formula & symmetry & system & theory & result & experiment \\
\hline
Bi2In2Te2Se3 & R-3m & - & HSE06 & calculated lowest direct bandgap 0.16 eV & - \\
KAgTe & P6$_{3}$/mmc, hexagonal & - & r2SCAN+rVV10 & volume per atom 30.6 Å³/atom & - \\
SrLaNi4P4 & Cmmm, no. 65 & - & r2SCAN & mass density 5.93 g/cm^3; decomposition energy (negative if stable) 25 meV/atom; energy of cohesion 4.75 eV atom⁻¹; total density of states (TDOS) at E$_{F}$ 0.69 per eV per atom & - \\
LuCuAs$_{2}$ & P4/nmm, tetragonal & - & r2SCAN & volume per atom 17.9 Å³/atom & - \\
rock-salt ScBi & Fm$\bar{3}$m, cubic & - & PBEsol, Reuss's bound at 300 K & Reuss lower bound on the bulk modulus at T = 300 K from GGA-PBEsol 62 GPa & - \\
Li$_{2}$HPO$_{4}$ & P2$_{1}$, monoclinic & - & HSE06 & calculated lowest direct bandgap 7.52 eV & - \\
Li$_{2}$NiAl$_{3}$ & P3m1, trigonal & - & PBE & formation energy per atom -0.26 eV atom⁻¹ & - \\
Rb$_{2}$GeCl$_{6}$ & Fm$\bar{3}$m, cubic & - & r2SCAN+rVV10 & frequency of the highest optical mode at q = 0 neglecting LO–TO splitting 313 cm-1; frequency of the most intense Raman mode in the 120–400 cm⁻¹ range 313 cm-1; dS/dΩ of the strongest Raman line within 120–400 cm⁻¹ 434.6 10⁻⁹ per cm and steradian; Raman efficiency summed over all non-longitudinal modes between 120 and 400 cm⁻¹ 662.2 10⁻⁹ per cm and steradian; integrated intensity of the strongest Raman peak between 120 and 400 cm⁻¹ relative to the whole spectrum 65 % & - \\
K3Ca2Cu2 & P-6m2 & - & r2SCAN & ρ(300 K) 6.7 μΩ cm & - \\
CdS & R-3m & - & HSE06+D3 & calculated lowest direct bandgap 1.85 eV; mass density 5.04 g/cm^3 & CdS (P63mc): band gap 2.58 eV (at 1.3 K); CdS (greenockite (wurtzite type), P63mc): density 4.772 g/cm³ \\
SrCd2In & P4/mmm & - & PBEsol & volume per atom 26.5 Å³/atom & - \\
SrCu & P63/mmc & - & PBEsol & volume per atom 29.9 Å³/atom & - \\
LiTi$_{2}$O$_{3}$(OH)$_{3}$ & Cm, monoclinic & - & r2SCAN & volume per atom 9.3 Å³/atom & - \\
Zn$_{2}$(PO$_{4}$)(OH) & Pnnm, orthorhombic & - & r2SCAN & formation energy per atom -1.92 eV atom⁻¹ & - \\
trigonal Li$_{2}$ZrF$_{6}$ & - & - & r2SCAN, quasi-harmonic to first order & r²SCAN orientation-averaged coefficient of linear thermal expansion at 300 K 22.7 ppm/°C; r2SCAN Grüneisen parameter γ at 300 K 1.32; α$_{V}$ B$_{T}$ (300 K, r²SCAN) 4.11 MPa/K & - \\
BaAc$_{2}$PdO$_{5}$ & P4/mbm, tetragonal & - & r2SCAN & mass density 8.53 g/cm^3; decomposition energy (negative if stable) -6 meV/atom; energy of cohesion 5.87 eV atom⁻¹ & - \\
ThVN$_{3}$ & R3c, rhombohedral & - & r2SCAN & ε$_{inf}$ 13.89; frequency of the lowest Γ-point optical mode 92 cm-1; wavenumber of the highest vibrational mode at the Brillouin zone center with TO–LO splitting 880 cm-1 & - \\
BaMg$_{2}$Si$_{2}$ & I4/mmm, tetragonal & - & r2SCAN & mass density 3.37 g/cm^3; energy of cohesion 3.36 eV atom⁻¹; total density of states (TDOS) at E$_{F}$ 0.151 per eV per atom & - \\
SmN & Fm$\bar{3}$m, cubic & - & self-consistent phonons (a learned potential corrected by PBEsol, on DFT's structure as the potential relaxed it when warm) & SCPH volume V at T = 300 K using an interatomic potential corrected to PBEsol 15.90 Å³/atom; σ^A(300 K) from SCPH with the geometry optimized by a PBEsol-corrected ML potential 0.22 & volume 15.89 Å³/atom (diffraction) \\
NaSc(SO4)2 & C2/m, no. 12 & - & HSE06 & calculated lowest direct bandgap 6.17 eV & - \\
PdIn$_{2}$Te$_{3}$ & P$\bar{3}$m1, trigonal & - & anisotropic Eliashberg theory in r2SCAN & Tc within anisotropic Migdal-Eliashberg theory at the r2SCAN level 4.1 K & - \\
SiN & Pnnm, orthorhombic & - & r2SCAN & net magnetization 0.00 Bohr magnetons per atom & - \\
BaS2 & C2/c & - & r2SCAN & mass density 3.74 g/cm^3; decomposition energy (negative if stable) -9 meV/atom; energy of cohesion 4.31 eV atom⁻¹ & density 3.84 g/cm³ (YbS2 type, single crystal, X-ray density, X-ray diffraction) \\
CsMgCl$_{3}$ & P6$_{3}$/mmc, hexagonal & - & HSE06 & calculated bandgap 6.80 eV & band gap 8.5 eV \\
Tc$_{2}$Rh$_{3}$ & R$\bar{3}$m, rhombohedral & - & r2SCAN & volume per atom 13.9 Å³/atom & - \\
SrBi$_{2}$Te$_{4}$ & R$\bar{3}$m, rhombohedral & - & r2SCAN+rVV10 & formation energy per atom -0.74 eV atom⁻¹ & - \\
ordered Cs$_{0.5}$Rb$_{0.5}$Cl & Fm$\bar{3}$m, cubic & - & r2SCAN with spin-orbit coupling & r²SCAN valence-band split-off gap Δ$_{so}$ 0.174 eV; VBM spin splitting (r2SCAN) 0.000 meV; α$_{R}$ (VBM, r2SCAN) 0.00 eV Å; r2SCAN spin splitting at the conduction band minimum 0.000 meV; r2SCAN Rashba coefficient α$_{R}$ at the CBM 0.00 eV Å & - \\
CaB2C2 & I4/mcm & - & r2SCAN & mass density 2.70 g/cm^3; decomposition energy (negative if stable) -71 meV/atom; energy of cohesion 6.37 eV atom⁻¹ & - \\
TaRu$_{3}$H & Pm$\bar{3}$m, cubic & - & linear response in PBEsol & electron-phonon coupling strength 0.60 & - \\
InPS$_{4}$ & I$\bar{4}$, tetragonal & temperature: 300 & Boltzmann equation in PET-MAD (on a structure that the potential relaxed and DFT didn't) & phonon mean free path at 50% cumulative lattice thermal conductivity at 300 K (BTE, machine-learning potential) 38.9 nm & - \\
sophiite (Zn$_{2}$(SeO$_{3}$)Cl$_{2}$) & - & - & r2SCAN+rVV10 & frequency of the lowest Γ-point optical mode 14 cm-1; wavenumber of the highest vibrational mode at the Brillouin zone center with TO–LO splitting 836 cm-1 & - \\
K$_{5}$SbS$_{4}$Cl$_{2}$ & Amm2, orthorhombic & - & r2SCAN & high-frequency dielectric constant ε$_{∞}$ (r2SCAN) 2.90 & - \\